{"compound": "HfCdRb2S4", "space_group": "P-6m2", "method": "GGA-PBE", "volume [Å³ per atom]": 32.2}
{"compound": "WTa", "space_group": "R-3m", "method": "PET-OMat-S (machine-learned potential)", "volume [Å³ per atom]": 17.6}
{"compound": "tungsten(IV) oxide (WO2)", "space_group": "P2_1/c", "method": "PET-OMAD-S (machine-learned potential)", "volume [Å³ per atom]": 9.9, "lab value": "volume = 11.09 Å³/atom (diffraction)"}
{"compound": "CuCd", "space_group": "Pm-3m", "system": "+1.5% biaxial strain in the (001) plane", "method": "LAK", "volume [Å³ per atom]": 17.2}